Formula	Symmetry	System	experiment	Functional	Atomic volume [Å3/atom]
Ra₅Sc₄O₁₁	Cmce	-	-	r2SCAN meta-GGA	17.2
YTi₂Si	Cmcm	-	-	r2SCAN meta-GGA	19.8
A-site-ordered perovskite BaLaCo₂O₆	-	-	-	r2SCAN+U	12.0
Mg3BeAl8O16	P63mc	-	volume 9.17 Å³/atom (diffraction)	r2SCAN meta-GGA	9.1
Rh₃Te₈	R3̄	-	-	r2SCAN+rVV10	24.5
Ti₄Rh₂Ga₁₆H	I4mm	NM calculation	-	r2SCAN meta-GGA	15.2
LaThPbSb	P4/mmm	-	-	r2SCAN meta-GGA	34.2
RbPd2P2	Cmmm	-	-	r2SCAN meta-GGA	22.8
HfTiNi2P2	Pmn21	-	-	r2SCAN meta-GGA	13.0
CeOs₃	Pm3̄m	-	-	GGA-PBE	16.9
TiAlB₄	P6/mmm	-	-	r2SCAN meta-GGA	8.5
AcPdP	I4₁md	-	-	r2SCAN meta-GGA	22.9